We ran vdW-DF2 on MnFePtNi [#47] and found that its computed electronic band gap is 0.0 eV. We ran B3PW91 on ordered W0.5Mo0.5Se0.75Te1.25 [#8] (at 2 gigapascals) and found that its computed electronic band gap is 1.5 eV. When AsTe2 [#12] is calculated with r2SCAN+D3(BJ), the volume per atom is 31 Å³/atom. We ran DFT (LDA) on Ga4Se3S2 [#12] and found that its computed electronic band gap is 0.0 eV. When dimanganese trisulfide (Mn2S3) [#167] (at 1.5 gigapascals) is calculated with DFT (LDA), the electronic density of states near the Fermi level (within about 0.2 eV) is 0.654 states/eV per atom and the maximum site-projected spin moment is 1.935 μB. We ran PET-OMat-S (machine-learned potential) on LiSbSe2 [R-3m] and found that its shear modulus (VRH average) is 22.19 GPa, its VRH Young's modulus is 55.94 GPa, its C11 is 77.99 GPa, its C12 is 26.81 GPa, its C13 is 21.71 GPa and its C33 is 58.51 GPa. We ran DFT-HSE06 on La2GaTe [Cmcm] and found that its softest optical mode frequency at q = 0 (negative if unstable) is 41.72 1/cm. When La3Tl [#221] is calculated with DFT-PBEsol, the ΔH_f is -0.3 eV/atom. When ordered CdS0.2Se0.2Te0.6 [#160] is calculated with DFT-HSE06, the computed electronic band gap is 1.0 eV. We ran mTASK on Na2PtC6N6 [#162] ((0001) in-plane biaxial strain of +1%) and found that its computed electronic band gap is 6.6 eV. We ran DFT-HSE06 on Li2GeCl4 [#139] (lattice fixed to that of Li2GeBr4) and found that its computed direct band gap is 2.597 eV and its hole effective mass (harmonic mean over directions) is 0.289 m0. When GaAl4BP6 [#8] (uniaxial strain ε = +1% along [010]) is calculated with evGW0@r2SCAN, the computed direct band gap is 2.088 eV. We ran r2SCAN+D3(BJ) on α-CF4 [C2/c] (at 0.5 GPa) and found that its computed electronic band gap is 10.6 eV. When rock-salt vanadium(IV) carbide [#225] is calculated with GFN1-xTB (tight binding), the volume per atom is 9 Å³/atom. As measured, it has a volume of 9.14 Å³/atom (diffraction). We ran DFT (LDA) on ordered Ga0.625Al0.375Te0.375Se0.625 [#156] and found that its volume per atom is 26 Å³/atom. When ZnPo [P63mc] (+2% biaxial strain in the (0001) plane) is calculated with r2SCAN+SOC, the volume per atom is 33 Å³/atom. Experiment gives unstrained ZnPo (F-43m) a volume of 31.39 Å³/atom (diffraction). We ran DFT-r2SCAN on Be3Zn3S4Te2 [#156] ((0001) in-plane biaxial strain of +1.5%) and found that its strain energy per atom is 4.278 meV per atom and its average of the two in-plane principal stresses (tension taken as positive) is 2.308 GPa. We ran DFT-PBEsol on NbPt3S4Se4 [#187] and found that its electronic density of states near the Fermi level (within about 0.4 eV) is 0.590 states/eV per atom. When Mg5Pd4Pt [#123] (sheared by +1.12% between the [100] and [001] axes) is calculated with mBEEF (remark: doubtful), the electronic density of states near the Fermi level (within about 0.2 eV) is 0.235 states/eV per atom. We ran DFT-PBEsol on ScCo2Ga [#63] and found that its mass density is 7.155 g/cm^3, its mean distance to the closest neighbouring atom is 2.467 Å, its a-axis length is 2.963 Å, its cell parameter along the b axis is 10.21 Å, its unit cell dimension c is 7.133 Å and its mean distance between the cobalt site and the 9 closest atoms is 2.631 Å. We ran DFT-r2SCAN on LiAgCu4Ga2S8 [#38] ((010) in-plane biaxial strain of +2%) and found that its volume per atom is 19 Å³/atom. When FePdSb [#129] is calculated with DFT-r2SCAN, the ΔH_f is -0.2 eV/atom. We ran HSE06+D3(BJ) on TeSe2 [#164] and found that its ΔH_f is 0.0 eV/atom. We ran DD-RSH-CAM on Pb2TiO4 [I4/mmm] (on the lattice of Ca2TiO4) and found that its computed direct band gap is 2.721 eV.